Ba3SbBO3 in P63/mmc, at 600 K by r²SCAN+rVV10 -> heat-carrier mean free path (median) 12 nm, κ-weighted median phonon speed 2.1 km/s, τ_median of heat-conducting phonons 5.3 ps
GaAlCr2O6 in R3, evaluated at temperature T = 600 K by r²SCAN+U -> heat-carrier mean free path (median) 34 nm, κ-weighted median phonon speed 4.7 km/s, τ_median of heat-conducting phonons 6.2 ps
LuTiO3 perovskite, evaluated at temperature T = 300 K by r²SCAN+U -> lattice heat conductivity 4.4 W m-1 K-1, lattice thermal conductivity κ_pure of isotopically pure material 4.5 W m-1 K-1, lattice thermal conductivity including grain-boundary scattering (100 nm grains) 3.2 W m-1 K-1, thermal diffusivity due to phonons 1.5 mm²/s, isochoric heat capacity per unit volume 2.90 MJ/(m³ K), heat-capacity-weighted anharmonic phonon linewidth as a percentage of frequency 2.5
Bi2CuSbO6 in P21/c by r2SCAN (remark: without LO-TO splitting) -> maximum zone-center phonon frequency (no LO-TO splitting) 639 1/cm
NbAs in P-6m2 by r2SCAN -> highest phonon frequency ω_max 286 1/cm, average phonon frequency ⟨ω⟩ 205 1/cm, Debye temperature from the mean phonon frequency 393 K, maximum phonon gap 0 1/cm, zero-point vibrational energy 38.1 meV atom⁻¹, specific heat at constant volume at 298 K 0.273 kJ/(kg K); vs measured: NbAs (Weyl semimetal phase, I41md): Debye temperature 450 K (single crystal, calorimetric, thermal relaxation calorimetry)
NiMoO4 in Cmcm by r²SCAN+U and HSE06 -> static ε_r 6.9
Be2SnGeP4 in I-4, evaluated at temperature T = 600 K by r2SCAN -> lattice thermal conductivity along the a axis 19 W m-1 K-1, lattice thermal conductivity along [010] 19 W m-1 K-1, κ_L,c 16 W m-1 K-1
CuIn4AlSe8 in P-42m, evaluated at temperature T = 300 K by r²SCAN+rVV10 -> lattice thermal conductivity along the a axis 3.2 W m-1 K-1, lattice thermal conductivity along [010] 3.2 W m-1 K-1, κ_L,c 2.5 W m-1 K-1